Simulation summary

At the PBE0 level, Ag₂HgGeS₂Te₂ [Aem2, orthorhombic] shows a strong-absorption onset (α = 10 μm⁻¹) of 2.518 eV, a reflectance R at λ = 589 nm of 28.84 %, an optical constant n at 589 nm of 3.287, an absorption index k at 589 nm of 0.314, an optical constant n at 193 nm of 2.272 and an absorption index k at 193 nm of 1.553.

According to PBEsol, Cr₂Au₃Cu [P4/mmm, tetragonal] (remark: not the ground state) has a net spin moment of 1.23 μB/atom.

According to PBE, Hf₉Fe₆CoIn₁₄ [Fm-3m, cubic] has a largest local magnetic moment (spin contribution) of 0.000 μB.

At the r²SCAN level, CsNa₂SbSe₄ [I-42m, tetragonal] shows a bulk elastic modulus of 19 GPa.

According to rVV10, C₆H₆INO [P2₁, monoclinic] (remark: doubtful) has an a of 4.089 angstrom.

According to PBEsol+DMFT, manganese dihydride (MnH₂) [I4/mmm, tetragonal] (at p = 5 GPa) (remark: not the ground state) has a largest long-lived d-shell local moment in the paramagnetic state of 1.668 μB, a largest equal-time local magnetic moment of any d shell of 2.437 μB and a quasiparticle mass renormalization of 3.701.

At the PBEsol+DMFT level, Rh3Ni [P63/mmc] (at 8 GPa) shows a largest long-lived d-shell local moment in the paramagnetic state of 0.291 μB, a largest equal-time local magnetic moment of any d shell of 1.298 μB and a quasiparticle mass renormalization of 1.474.

According to HSE06, infinite-layer YNiO2 [P4/mmm] (remark: doubtful) has a largest local magnetic moment (spin contribution) of 0.888 μB.

According to HSE06, Zn₂LuSbO₆ [C2/m, monoclinic] has a computed Eg^dir of 3.535 eV and a 50th-percentile optical transition energy of 10.76 eV.

At the PET-OMat-S (machine-learned potential) level, Cu2ZnGeSe4 [Pmn21] shows an E_form of -0.36 eV/atom.

At the r²SCAN level, CuMnS₂ [P6₃/mmc, hexagonal] (same cell size and shape as CuCoS₂) shows an electronic density of states near the Fermi level (within about 0.2 eV) of 0.451 states/eV per atom, a spin polarization near the Fermi level of 43.46 % and a largest local magnetic moment (spin contribution) of 3.405 μB.

According to PET-OMAD-S (machine-learned potential), In₄BP₂As₃ [R3m, rhombohedral] has a lowest optical-branch frequency at the BZ center (negative for an imaginary mode) of 31.21 1/cm.

According to PBEsol+D3(BJ), LaAlP2O6 [R-3m] has a computed energy gap of 2.80 eV.

According to PET-OMat-S (machine-learned potential), FeNi₇B₄ [Cmm2, orthorhombic] has a polycrystalline shear modulus in the Voigt-Reuss-Hill approximation of 95.19 GPa, a Young's modulus E in the Hill approximation of 253.3 GPa, a Poisson's ratio (Voigt–Reuss–Hill average) of 0.330, a longitudinal sound velocity vl (polycrystalline) of 6.831 km/s, a transverse sound velocity vt of the polycrystalline aggregate of 3.439 km/s and a Debye temperature ΘD from the average sound velocity of 556.8 K.

At the vdW-DF-C09 level, TaTe2 [R3m] (at 6 GPa) shows a bulk elastic modulus of 79 GPa.

At the LDA level, nickel disilicide (NiSi₂) [Pnnm, orthorhombic] shows a V/N of 13.1 Å3/atom. In the lab, NiSi2 (Fm-3m) shows a volume of 13.17 Å³/atom (diffraction).

According to LDA, AuAlSnSe₄ [I-4, tetragonal] has a computed Eg^dir of 0.420 eV.

At the PET-OMat-S (machine-learned potential) level, Pd₃Se₂ [Cmcm, orthorhombic] shows a lowest optical-branch frequency at the BZ center (negative for an imaginary mode) of 27.02 1/cm.

According to PET-OMat-S (machine-learned potential), Mn3NiAl4 [C2/m] (remark: doubtful: it relaxed to a cell whose proportions differ from the given one's by over 8%) has a polycrystalline shear modulus in the Voigt-Reuss-Hill approximation of 60.90 GPa, a Young's modulus E in the Hill approximation of 155.9 GPa, a highest phonon frequency at q = 0 for the cell used in the calculation of 377.4 1/cm, a Poisson's ratio (Voigt–Reuss–Hill average) of 0.280, a longitudinal sound velocity vl (polycrystalline) of 6.082 km/s and a transverse sound velocity vt of the polycrystalline aggregate of 3.360 km/s.

At the PBEsol level, In₃GaP₂As₂ [C2, monoclinic] shows a relative energy vs. Amm2 ordering of -0.665 meV/atom.

At the PBEsol level, Mo₄AlSn [I422, tetragonal] shows an E_form of 0.29 eV/atom.

At the SCAN+rVV10 level, Ge2Si11C [Imm2] (at 12 GPa) shows an electronic density of states near the Fermi level (within about 0.4 eV) of 0.051 states/eV per atom.

At the optB88-vdW level, Ti₂CoSi₂ [P4/mbm, tetragonal] shows a V/N of 13.8 Å3/atom.

At the PBEsol level, NpAsTe [P4/nmm, tetragonal] (uniaxial strain ∥ [001]: +1%) shows an a of 4.043 angstrom, a c-axis lattice parameter of 8.781 angstrom, a crystal density of 10.17 g/cm3, a mean distance to the closest neighbouring atom of 2.965 angstrom, a minimum first-shell coordination distance d_min of As of 2.859 angstrom and a longest As–X distance (X = first-shell neighbor) of 2.982 angstrom. In the lab, unstrained NpAsTe (ZrSiS type, P4/nmm) shows a = 4.23, c = 8.982 Å.

According to PET-OMat-S (machine-learned potential), V₂WMn₂ [R-3m, rhombohedral] has a V/N of 12.9 Å3/atom.

At the PBEsol level, TlNbF8 [Amm2] shows a 50th-percentile optical transition energy of 7.311 eV.

At the RPA@PBEsol level, Ni₈N [Fm-3m, cubic] (spins antiparallel between neighbouring (111) planes) (remark: doubtful: it includes the strain energy of another functional's geometry) shows an energy with respect to the ferromagnetically initialized state of 4.07 meV per Ni atom.

At the PBEsol level, Mg2GeSn3O6 [Cm] shows a directionally averaged hole effective mass (harmonic mean) of 1.566 mₑ.

According to PBE+U, Ca₂Co₂O₅ [Cc, monoclinic] has an E_form of -2.23 eV/atom.

At the SCAN level, AuZn₂Pb [P4/mmm, tetragonal] shows a V/N of 19.5 Å3/atom.

At the HSE06 level, NaAlTiSe₄ [I-4, tetragonal] shows a strong-absorption onset (α = 10 μm⁻¹) of 2.999 eV, a reflectance R at λ = 589 nm of 18.45 %, an optical constant n at 589 nm of 2.506, an absorption index k at 589 nm of 0.000, an optical constant n at 193 nm of 2.256 and an absorption index k at 193 nm of 0.932.

At the r²SCAN level, FeV₂InN [P4/mmm, tetragonal] (same cell size and shape as FeCo₂InN) shows a net spin moment of 0.37 μB/atom.